Sr₂Ta₂O₇ (strontium pyrotantalate) in #12 by r²SCAN => computed energy band gap 5.1 eV [experimental value: Sr2Ta2O7 (Cmcm): band gap = 4.6 eV (powder)]
pseudocubic Si3P4 in P-43m, +1.5% biaxial strain in the (110) plane, other dimensions held by LMBJ => computed energy band gap 0.8 eV
Ga₇N₂P₅ in #160 by r²SCAN => computed energy band gap 0.0 eV
Ti-Pt-In compound TiPt₂In in #123 by PBEsol+DMFT => computed energy band gap 0.0 eV
BN (boron nitride) in #42, under 0.5 GPa by PBE0 => computed energy band gap 5.3 eV [experimental value: BN (hexagonal, P63/mmc) at ambient pressure: band gap = 6.0 eV]
LaYCu₂O₄ (lanthanum yttrium copper oxide) in #164, 1/1 SL by WC => computed energy band gap 2.7 eV
Pb₂Ge₃ (lead germanide) in #160 by r²SCAN => computed energy band gap 0.0 eV
MgGeO₃ (magnesium metagermanate) in #12, at the lattice parameters of MgSiO₃ by HSE06 => computed energy band gap 5.2 eV [experimental value: unstrained MgGeO3 (Pbca): optical gap = 5.68 eV (polycrystal, 295 K, diffuse reflectance)]
K₂SrPb₂Se₄ (potassium strontium lead selenide) in #12 by r²SCAN => computed energy band gap 1.4 eV
ordered TiPdCuIn₀.₅Al₀.₅ in #115 by HSE06 => computed energy band gap 0.0 eV
ordered Mg₀.₄Zn₀.₄Cd₀.₂S in #8 by HSE06 => computed energy band gap 3.3 eV
Al3BN2P2 in P-4m2, +2.4% biaxial strain in the (001) plane by GW (G0W0 from PBE) => computed energy band gap 1.6 eV